When CrCaP2O7 (space group Cc) is calculated with PBEsol+U (remark: without LO-TO splitting), the highest zone-center phonon frequency is 1179 cm-1. We ran r2SCAN+rVV10 on Pb4MgS5 (space group R-3m) (remark: without LO-TO splitting) and found that its highest zone-center phonon frequency is 288 cm-1. When pyrochlore AlF3 is calculated with DFT-r2SCAN (remark: without LO-TO splitting), the highest zone-center phonon frequency is 649 cm-1. When RuSi (space group F-43m) is calculated with HSEsol (remark: without LO-TO splitting), the highest zone-center phonon frequency is 420 cm-1. Experiment gives P (orthorhombic A17 black phosphorus, Cmce) a highest zone-centre phonon of 467 cm⁻¹ (Raman). When P (space group Cmc21) is calculated with HSEsol (remark: without LO-TO splitting), the highest zone-center phonon frequency is 497 cm-1. When V2Sr2BaO8 (space group R-3m) is calculated with DFT-HSE06 (remark: without LO-TO splitting), the highest zone-center phonon frequency is 897 cm-1. We ran PBE0 on Ba2SiO3CN2 (space group P-62m) (remark: without LO-TO splitting) and found that its highest zone-center phonon frequency is 2130 cm-1. We ran DFT-r2SCAN on GaLaN2 (space group Pna21) (remark: without LO-TO splitting) and found that its highest zone-center phonon frequency is 672 cm-1. In experiments on AlN (F-43m), the highest zone-centre phonon is 646 cm⁻¹ (film, infrared spectroscopic ellipsometry). When AlN (space group P63mc) is calculated with DFT-r2SCAN (remark: without LO-TO splitting), the highest zone-center phonon frequency is 831 cm-1. When In3ZnAsS4 (space group P1) is calculated with r2SCAN+rVV10 (remark: without LO-TO splitting), the highest zone-center phonon frequency is 325 cm-1. When Pb4PoTe3 (space group Pm-3m) is calculated with r2SCAN+rVV10 (remark: without LO-TO splitting), the highest zone-center phonon frequency is 75 cm-1. We ran DFT-r2SCAN on BeMg4Si10O25 (space group P2/c) (remark: without LO-TO splitting) and found that its highest zone-center phonon frequency is 1226 cm-1. We ran r2SCAN+U on TiMnO4 (space group Pmc21) (remark: without LO-TO splitting) and found that its highest zone-center phonon frequency is 812 cm-1. We ran r2SCAN+rVV10 on CaBi2Te4 (space group R-3m) (remark: without LO-TO splitting) and found that its highest zone-center phonon frequency is 200 cm-1. We ran DFT-r2SCAN on Zr7Sr2O16 (space group R-3) (remark: without LO-TO splitting) and found that its highest zone-center phonon frequency is 774 cm-1. When Al7CuLiO14H5 (space group R3m) is calculated with DFT-r2SCAN (remark: without LO-TO splitting), the highest zone-center phonon frequency is 2042 cm-1. We ran r2SCAN+D4 on Bi3As5O12 (space group P1) (remark: without LO-TO splitting) and found that its highest zone-center phonon frequency is 801 cm-1. In experiments on Al2O3 (corundum, R-3c), the highest zone-centre phonon is 751 cm⁻¹ (ceramic, Raman backscattering). When Al2O3 (space group Cm) is calculated with DFT-r2SCAN (remark: without LO-TO splitting), the highest zone-center phonon frequency is 986 cm-1. We ran HSEsol on In4BaSe7 (space group Pc) (remark: without LO-TO splitting) and found that its highest zone-center phonon frequency is 251 cm-1. When Rb3MgTiBr9 (space group P6322) is calculated with DFT-r2SCAN (remark: without LO-TO splitting), the highest zone-center phonon frequency is 333 cm-1. When TaZrLaSrO4N2 (space group Pc) is calculated with DFT-HSE06 (remark: without LO-TO splitting), the highest zone-center phonon frequency is 951 cm-1. As measured, CaF2 (Fm-3m) has a highest zone-centre phonon of 323 cm⁻¹ (fluorite, single crystal, 300 K, Raman spectroscopy). We ran PBE0 on α-CaF2 (remark: without LO-TO splitting) and found that its highest zone-center phonon frequency is 318 cm-1. When AlLiO2 (space group I41/amd) is calculated with DFT-r2SCAN (remark: without LO-TO splitting), the highest zone-center phonon frequency is 654 cm-1. We ran DFT-r2SCAN on Na12Sr2CaC9N18 (space group P-3m1) (remark: without LO-TO splitting) and found that its highest zone-center phonon frequency is 2128 cm-1. When MgAl2GeAs4 (space group I-4) is calculated with r2SCANh (remark: without LO-TO splitting), the highest zone-center phonon frequency is 361 cm-1. When Hf15SrO31 (space group P1) is calculated with DFT-r2SCAN (remark: without LO-TO splitting), the highest zone-center phonon frequency is 792 cm-1. We ran r2SCANh on Al5Ga2P5S3 (space group Pmc21) (remark: without LO-TO splitting) and found that its highest zone-center phonon frequency is 533 cm-1. We ran DFT-r2SCAN on SrB2O4 (space group Pbca) (remark: without LO-TO splitting) and found that its highest zone-center phonon frequency is 1588 cm-1. When Li2SnS2 (space group P-3m1) is calculated with DFT-r2SCAN (remark: without LO-TO splitting), the highest zone-center phonon frequency is 348 cm-1. We ran r2SCAN+rVV10 on GaBeAsTe (space group P3m1) (remark: without LO-TO splitting) and found that its highest zone-center phonon frequency is 525 cm-1. Experiment gives MoO3 (α, orthorhombic, Pnma) a highest zone-centre phonon of 995 cm⁻¹ (powder, Raman-active modes only, Raman scattering). We ran DFT-HSE06 on MoO3 (space group P212121) (remark: without LO-TO splitting) and found that its highest zone-center phonon frequency is 1025 cm-1. When In3Mg3Pb3Na2KSe12 (space group I222) is calculated with DFT-r2SCAN (remark: without LO-TO splitting), the highest zone-center phonon frequency is 295 cm-1.